We ran GGA-PBEsol on Mg2Zn5Se2Te5 (R3m) (using the Mg2Cd5Se2Te5 cell parameters) and found that its calculated band gap is 0.4 eV.
We ran GGA-PBEsol on GdFeGe2 (Cmcm) and found that its volume is 18 Å³ per atom.
When Pb3CdSe4 (I4/mmm) (external pressure of 8 GPa) is calculated with r2SCAN meta-GGA, the volume is 25 Å³ per atom.
We ran r2SCAN+rVV10 on Nb9AsO25 (P4/n) (uniaxial strain ∥ [110]: +3%) (remark: doubtful) and found that its effective mass of electrons is 1.09 mₑ.
When ordered TaGa0.75Al0.25 (Pmm2) (uniaxial strain ∥ [001]: +1.5%) is calculated with DFT-LDA, the density of electronic states g(E) within roughly 0.2 eV on either side of the Fermi level is 0.245 states/eV per atom.
We ran SCAN on Ta5Ni (P4/mmm) and found that its density of electronic states g(E) within roughly 0.2 eV on either side of the Fermi level is 1.129 states/eV per atom.
We ran PET-OMAD-S (machine-learned potential) on Li2CaAg2P2 (R-3m) (remark: without LO-TO splitting) and found that its maximum zone-center phonon frequency (no LO-TO splitting) is 399 1/cm.
When Kr (Fm-3m) is calculated with HLE17 (remark: doubtful: the result may owe much to the strain of another method's geometry), the m_h* (harmonic average over directions) is 4.027 mₑ.
When SrPb3V2O8 (Amm2) is calculated with r2SCAN meta-GGA, the volume is 13 Å³ per atom.
When Ta5In3 (Cmmm) is calculated with HSE12s, the calculated band gap is 0.0 eV.
We ran r2SCAN meta-GGA on V6Ga2C (P4/mmm) and found that its calculated band gap is 0.0 eV.
We ran r2SCAN meta-GGA on Ti2TaV3C4 (P-3m1) (external pressure of 16 GPa) and found that its magnetic moment per atom is 0.2 μ_B/atom.
We ran MACE-MPA-0 (machine-learned potential) on Ti5Co6Cu (Immm) (+3% strain along the [001] axis, no transverse cell relaxation) and found that its strain energy per atom is 9.019 meV per atom and its longitudinal stress in uniaxial tension (+) or compression (−) is 7.301 GPa.
When chalcopyrite CuAlTe2 (uniaxial strain ∥ [001]: -2.25%) is calculated with GLLB-SC, the calculated min. direct gap is 2.408 eV. In the lab, unstrained CuAlTe2 (I-42d) shows a band gap of 2.06 eV.
We ran GGA-PBEsol on Co7Ni3 (C2/m) and found that its density of electronic states g(E) within roughly 0.2 eV on either side of the Fermi level is 1.052 states/eV per atom, its degree of spin polarisation around E_F is -70.33 % and its largest single-site spin moment (m_max) is 1.688 Bohr magnetons.
When Sc2GeO5 (C2/c) (uniaxial strain ∥ [010]: +2%) is calculated with AM05 (remark: doubtful), the m_h* (harmonic average over directions) is 2.678 mₑ.
We ran r2SCAN meta-GGA on Ba4Ge3O10 (I4/mmm) (on the lattice of Ba4Sn3O10) and found that its average nearest-neighbor distance ⟨d_NN⟩ is 2.157 Å and its average distance from the Ge site to its 6 nearest neighbors is 2.015 Å.
We ran r2SCAN meta-GGA on EuSrTi2O6 (I-42m) (remark: doubtful: the cells may be in different spin or electronic states, so their differences needn't come from the stated change) and found that its density of electronic states g(E) within roughly 0.2 eV on either side of the Fermi level is 0.788 states/eV per atom and its degree of spin polarisation around E_F is 85.06 %.
We ran HSEsol on Fe13Ge3 (Pm-3m) (uniaxial strain ∥ [110]: +1.5%) and found that its density of electronic states g(E) within roughly 0.4 eV on either side of the Fermi level is 0.328 states/eV per atom, its degree of spin polarisation around E_F is -28.51 % and its largest single-site spin moment (m_max) is 3.056 Bohr magnetons.
We ran DFT-LDA on C18H10Cl2O2S2 (P-1) (external pressure of 4 GPa) and found that its calculated band gap is 1.1 eV. When C18H10Cl2O2S2 (P-1) at ambient pressure is measured, the optical gap is 2.08 eV (295 K, optical spectroscopy).
We ran PBEsol+DMFT on FePt6Ni (P4/mmm) and found that its maximum dynamically screened moment of a d shell in the paramagnetic state is 2.916 Bohr magnetons and its largest instantaneous d-electron local moment is 3.067 Bohr magnetons.
When MgLaNi2Sb2 (P-3m1) is calculated with GGA-PBEsol, the lattice parameter a is 4.349 Å, the lattice constant c is 7.207 Å, the crystal density is 7.374 g/cm^3 and the average nearest-neighbor distance ⟨d_NN⟩ is 2.697 Å.
We ran r2SCAN meta-GGA on ZnInSiN3 (Cc) and found that its m_h* (harmonic average over directions) is 0.813 mₑ.
We ran r2SCAN meta-GGA on HfTi3CN2 (P1) (uniaxial strain ∥ [100]: -2.4%) and found that its lattice parameter a is 5.739 Å, its b is 5.954 Å, its lattice constant c is 6.121 Å, its crystal density is 7.448 g/cm^3, its average nearest-neighbor distance ⟨d_NN⟩ is 2.088 Å and its shortest bond length from C to its first coordination sphere is 2.081 Å.
When ordered In0.5Ga0.5BP2 (C2) (Amm2-ordered) is calculated with HSE06 hybrid DFT, the volume is 17 Å³ per atom.
When MnP-type PdGe (Pnma) is calculated with BEEF-vdW, the density of electronic states g(E) within roughly 0.2 eV on either side of the Fermi level is 0.282 states/eV per atom.
When ordered Ge2.5Si0.5C2 (Cm) is calculated with r2SCAN meta-GGA, the volume is 14 Å³ per atom.
We ran r2SCAN meta-GGA on In4GaYN6 (P3) and found that its volume is 15 Å³ per atom.
When CoAl6 (R-3m) (magnetic ordering: ferromagnetic) is calculated with MS-PBEl, the magnetic moment per atom is 0.1 μ_B/atom.
When Y8C2BiAs3 (Amm2) (using the Y8C2BiSb3 cell parameters) is calculated with HSE06 hybrid DFT, the calculated band gap is 0.0 eV.
We ran QSGW on RbMg4Sb3 (P4/mmm) and found that its calculated min. direct gap is 1.871 eV.
When MnFe2Co4Pt2 (P3m1) is calculated with PET-OMat-S (machine-learned potential), the lowest zone-center optical phonon frequency (negative if imaginary) is 19.86 1/cm.